Calculated properties

rhombohedral Hf8C3N2 (R-3m, no. 166) was studied in r²SCAN, for the best-conducting or the mean polarisation (remark: above a zero of ε1 at 1.52 eV that is too damped to count), where its energy of the first plasmon for the polarisation of highest conductivity or averaged over polarisations equals 18.90 eV. Within r²SCAN, at 300 K with vibrations, TmB2C2 (P4/mbm) is found to have a mean atomic volume at T = 300 K (r²SCAN, lattice vibrations included) of 9.90 A^3/atom. Measurements on it find a volume of 9.86 Å³/atom (diffraction).